| Compound | Symmetry | System | observed | Theory | Remark | Result |
|---|---|---|---|---|---|---|
| ZrSe₂I₂ | - | substitutional P impurity at the Se site (site 1 of 2) in a sheet, 1 in 12 | - | HSE | - | lattice constant a 7.391 Å; lattice constant b 12.88 Å; height between the outermost atoms 4.308 Å; mean distance from the doped site to its nearest neighbour 2.196 Å; change in area per atom 0.816 % |
| TlSe-type InGaTe2 | I4/mcm | Ge substituting for Te, 1 in 16 | - | r²SCAN | - | lattice constant a 8.382 Å; lattice constant c 6.831 Å; mean distance from the doped site to its 2 nearest neighbours 2.537 Å; change in volume per atom -3.120 % |
| MoNi14Ge | P4/mmm | Pt substituting for Ni (site 4 of 5), 1 in 28 | - | GGA-PBEsol | - | lattice constant a 5.024 Å; lattice constant c 6.963 Å; mean distance from the doped site to its 12 nearest neighbours 2.560 Å; change in volume per atom 1.804 % |
| Sr₅Au₂Ga | Fmmm, orthorhombic | substitutional Cd impurity at the Ga site, 1 in 4 | - | r²SCAN | - | lattice constant a 11.90 Å; lattice constant b 11.90 Å; lattice constant c 15.51 Å; mean distance from the doped site to its 10 nearest neighbours 3.654 Å; change in volume per atom 0.871 % |
| Rb2MnSe2 | Ibam | K substituting for Rb, 1 in 12 | - | HSE | not the ground state | lattice constant a 7.354 Å; lattice constant b 13.76 Å; lattice constant c 6.693 Å; mean distance from the doped site to its 10 nearest neighbours 3.672 Å; change in volume per atom -0.679 % |
| Zr₃Zn₃N | Fd3̄m, cubic | substitutional Cd impurity at the Zr site, 1 in 12 | - | r²SCAN | - | lattice constant a 12.09 Å; mean distance from the doped site to its 2 nearest neighbours 2.499 Å; change in volume per atom 0.294 % |
| ScIn₂AlO₆ | C2/m, monoclinic | substitutional Lu impurity at the Sc site, 1 in 4 | - | HSE | - | lattice constant a 9.304 Å; lattice constant b 5.480 Å; lattice constant c 5.182 Å; mean distance from the doped site to its 6 nearest neighbours 2.182 Å; change in volume per atom 1.614 % |
| HgZn₂S₃ | Cm, monoclinic | - | - | r²SCAN | - | lattice constant a 6.826 Å; lattice constant b 11.79 Å; lattice constant c 3.903 Å |
| In4Al2P3As3 | R3 | Hg substituting for Al (site 2 of 2), 1 in 4 | - | r²SCAN | - | lattice constant a 7.153 Å; lattice constant c 20.69 Å; mean distance from the doped site to its 4 nearest neighbours 2.596 Å; change in volume per atom 1.532 % |
| AlSiP₃ | Pnma, orthorhombic | - | a = 5.861, b = 9.872, c = 6.088 Å (diffraction, on the paper's own axes) | r²SCAN | - | lattice constant a 5.881 Å; lattice constant b 9.881 Å; lattice constant c 6.104 Å; density 2.772 g/cm³; mean distance to the nearest neighbour 2.255 Å; shortest distance between two atoms 2.171 Å |
| Ba₂CuO₃ | Immm, orthorhombic | substitutional Ge impurity at the Cu site, 1 in 5 | - | r²SCAN | - | lattice constant a 3.749 Å; lattice constant b 4.341 Å; lattice constant c 12.92 Å; mean distance from the doped site to its 4 nearest neighbours 1.822 Å; change in volume per atom 2.938 % |
| Cs2PtBi2 | Cmcm | - | - | HSE | - | lattice constant a 7.848 Å; lattice constant b 15.09 Å; lattice constant c 7.189 Å; density 6.857 g/cm³; mean distance to the nearest neighbour 3.120 Å; mean distance from Cs to its 2 nearest neighbours 3.678 Å |
| L1₁-ordered PtCu | - | substitutional Ag impurity at the Pt site, 1 in 16 | - | r²SCAN | - | lattice constant a 2.730 Å; lattice constant c 12.70 Å; mean distance from the doped site to its 12 nearest neighbours 2.703 Å; change in volume per atom 0.384 % |
| Ta2W2S7Te | P1 | Sc substituting for Ta (4-fold site), 1 in 4 | - | r2SCAN+D3(BJ) | - | lattice constant a 3.249 Å; lattice constant b 5.781 Å; lattice constant c 13.13 Å; mean distance from the doped site to its 4 nearest neighbours 2.462 Å; change in volume per atom 1.812 % |
| PoSe₃ | Im3̄m, cubic | substitutional In impurity at the Po site, 1 in 16 | - | r²SCAN | doubtful: the cells may differ in a second way, such as a distortion that only some of them made, so their differences needn't come from the stated change | lattice constant a 5.930 Å; mean distance from the doped site to its 6 nearest neighbours 2.796 Å; change in volume per atom 0.680 % |
| LaCoC₂ | P4₁, tetragonal | substitutional Al impurity at the Co site, 12.5% Al | - | r²SCAN | - | lattice constant a 3.873 Å; lattice constant c 14.57 Å; mean distance from the doped site to its 4 nearest neighbours 2.065 Å; change in volume per atom 1.219 % |
| Ti₂IrGe₂ | P4/mnc, tetragonal | - | - | r²SCAN | - | lattice constant a 6.415 Å; lattice constant c 7.421 Å |
| LiTCB | P4̄3m, cubic | substitutional Zn impurity at the B site, 1 in 4 | - | r²SCAN | - | lattice constant a 5.597 Å; mean distance from the doped site to its 4 nearest neighbours 1.961 Å; change in volume per atom 5.983 % |
| niobium(II) sulfide | P3̄m1, trigonal | substitutional I impurity at the S site, 1 in 18 | - | r²SCAN | - | lattice constant a 3.340 Å; lattice constant c 6.662 Å; mean distance from the doped site to its 6 nearest neighbours 2.852 Å; change in volume per atom 3.067 % |
| TaNbCrRu | P4mm | - | - | r²SCAN | - | lattice constant a 3.112 Å; lattice constant c 6.263 Å; density 11.69 g/cm³; mean distance to the nearest neighbour 2.681 Å; shortest distance between two atoms 2.663 Å |
| ordered Sn₀.₅Ge₂.₅C | P1, triclinic | - | - | r²SCAN | - | lattice constant a 3.707 Å; lattice constant b 6.299 Å; lattice constant c 6.506 Å |
| InGa₃AsSb₃ | R3m, rhombohedral | - | - | r²SCAN | - | lattice constant a 4.333 Å; lattice constant c 42.61 Å |
| antifluorite Mg2Ge | Fm-3m | Cr substituting for Mg, 1 in 32 | - | r²SCAN | - | lattice constant a 6.357 Å; mean distance from the doped site to its 4 nearest neighbours 2.727 Å; change in volume per atom -0.448 % |
| CsAlCl4 | Pnma | - | a = 11.641, b = 7.116, c = 9.373 Å (diffraction, on the paper's own axes) | HSE | - | lattice constant a 11.90 Å; lattice constant b 7.258 Å; lattice constant c 9.633 Å |
| alpha-molybdenum diboride | P6/mmm, hexagonal | - | a = 3.05 Å (AlB2 (C32) type, boron-deficient, near 70 at.% B, X-ray diffraction) | r²SCAN | doubtful: the k-mesh, or the interpolation on it, may be too coarse | lattice constant a 3.014 Å; lattice constant c 3.330 Å |
| Ti₆N | P3̄1m, trigonal | - | - | r²SCAN | - | lattice constant a 5.115 Å; lattice constant c 4.752 Å |
| InGa₇P₂As₆ | P1, triclinic | - | - | r²SCAN | - | lattice constant a 3.993 Å; lattice constant b 6.920 Å; lattice constant c 13.78 Å |
| scheelite-type hafnium germanate | - | substitutional Te impurity at the Hf site, 1 in 4 | - | r²SCAN | - | lattice constant a 4.883 Å; lattice constant c 10.64 Å; mean distance from the doped site to its 8 nearest neighbours 2.282 Å; change in volume per atom 2.298 % |
| ScFeAl₅ | P4/mmm, tetragonal | substitutional Ni impurity at the Fe site, 1 in 4 | - | r²SCAN | - | lattice constant a 4.113 Å; lattice constant c 6.642 Å; mean distance from the doped site to its 8 nearest neighbours 2.454 Å; change in volume per atom -0.043 % |
| RuRh₂Co₂ | P3m1, trigonal | substitutional Au impurity at the Co site (next to 9 Co and 3 Rh), 25% Au | - | GGA-PBEsol | - | lattice constant a 2.668 Å; lattice constant c 21.18 Å; mean distance from the doped site to its 12 nearest neighbours 2.734 Å; change in volume per atom 5.279 % |
| ordered Sn₀.₅Si₀.₅O₂ | Cmmm, orthorhombic | substitutional Ge impurity at the Sn site, 1 in 4 | - | HSE | - | lattice constant a 6.188 Å; lattice constant b 6.352 Å; lattice constant c 2.893 Å; mean distance from the doped site to its 6 nearest neighbours 1.908 Å; change in volume per atom -3.225 % |
| SrCuAl₂ | R3̄m, rhombohedral | substitutional Eu impurity at the Sr site, 1 in 8 | - | GGA-PBEsol | - | lattice constant a 4.216 Å; lattice constant c 17.24 Å; mean distance from the doped site to its 20 nearest neighbours 3.724 Å; change in volume per atom -1.092 % |